ZrSiC₂ in R3m, rhombohedral by SCAN => calculated band gap 1.3 eV
RbLaS₂ in R-3m, rhombohedral, neutral Rb monovacancy, 28-atom supercell by PBE0 => calculated widest gap near the Fermi level 3.498 eV, net spin moment of the cell 1 μB, largest spin moment on one atom 0.087 μB [expt.: RbLaS2 (R-3m): band gap = 3.84 eV (doped, band edge in photoluminescence excitation)]
h-magnesium oxide, (0001) face, slab thickness = 12.7 Å by DFT-HSE06 => ionization potential 6.7 eV [expt.: MgO (Fm-3m): ionisation energy = 9.1 eV (UPS)]
thortveitite-type Mg2As2O7 in C2/m, (110) surface, 10.4 Å film by DFT-r2SCAN (remark: doubtful: the cells may differ in a second way, such as a distortion that only some of them made, so their differences needn't come from the stated change) => surface energy 0.6 J/m²
Pd4S in P-421c, (100) surface, 10.2 Å film by DFT-PBEsol => work function 4.9 eV
HgZnS₂ in R3m, rhombohedral, (11-20) face, slab thickness = 4.0 Å by AM05 => electron affinity 3.4 eV
Sb₂SeTe₂ in R3m, rhombohedral, 2D slab, 1 ML by PET-MAD-S 1.6+D3(BJ) (machine-learned potential) => cleavage energy 0.4 J/m²
Bi2Te3-type In2Te3 in R-3m, sheet, 3 layers by DFT (LDA) => density of states within about 0.2 eV of the Fermi level 0.356 states/eV per atom
hafnium germanate (HfGeO₄) in Pc, monoclinic by MACE-MPA-0+D3(BJ) (machine-learned potential) => shear modulus (Hill average) 84.78 GPa, Young's modulus (Hill average) 221.6 GPa, highest zone-centre vibration of the computed cell 758.6 cm⁻¹, Poisson's ratio (Hill average) 0.307, longitudinal speed of sound in a polycrystal 6.060 km/s, transverse speed of sound in a polycrystal 3.198 km/s
Lu₂GaAlO₆ in C2/m, monoclinic by DFT-r2SCAN => mean electron effective mass 0.38 electron masses
WMoSe₄ in C2/m, monoclinic, 2D slab, 2L by PBE+D3(BJ) => electron affinity 3.8 eV
Sn₄GeS₃Te₂ in R3m, rhombohedral, (010) face, slab thickness = 4.2 Å by MACE-MPA-0 (machine-learned potential) => surface energy 0.1 J/m²
MgZn₃S₂Se₂ in P3m1, trigonal, (11-20) face, slab thickness = 10.0 Å by PBEsol+D3(BJ) => ionization potential 5.9 eV
Hf₄N₃ in I4/mmm, tetragonal by DFT-PBEsol => lattice constant a 4.480 Å, lattice constant c 9.023 Å
hcp Ag in P63/mmc, neutral Ag interstitial, 36-atom cell by DFT-PBEsol (remark: doubtful) => density of states within about 0.4 eV of the Fermi level 0.257 states/eV per atom
NaHfGa₈ in C2/m, monoclinic, (010) face, slab thickness = 4.5 Å by DFT-PBEsol => work function 3.9 eV
Hf₆SnSiO₁₆ in C2/m, monoclinic by SevenNet-0 (machine-learned potential) => formation energy -3.2 eV per atom
Mg₄Zn₃O₇ in C2/m, monoclinic, (100) face, slab thickness = 9.5 Å by DFT-r2SCAN => ionization potential 4.4 eV
hexagonal close-packed rhenium by DFT-r2SCAN => density of states within about 0.4 eV of the Fermi level 0.787 states/eV per atom
zircon (ZrSiO₄) by PBE0@PBE => calculated smallest direct gap 7.975 eV
ZrTi₂N₃ in I4/mmm, tetragonal by DFT-PBEsol => formation energy -1.9 eV per atom
Hf₅N₅O₂ in C2/m, monoclinic by DFT-r2SCAN => volume 11 Å³ per atom
TlAlSSe in R3m, (11-20) surface, 7.3 Å film by DFT-PBE => calculated smallest direct gap 1.267 eV
ZnSiN2 in P3m1, neutral Zn vacancy, 36-atom cell by DFT (LDA) => mean outward shift of the defect site's first shell of neighbours 0.011 Å, largest shift of a host atom 0.079 Å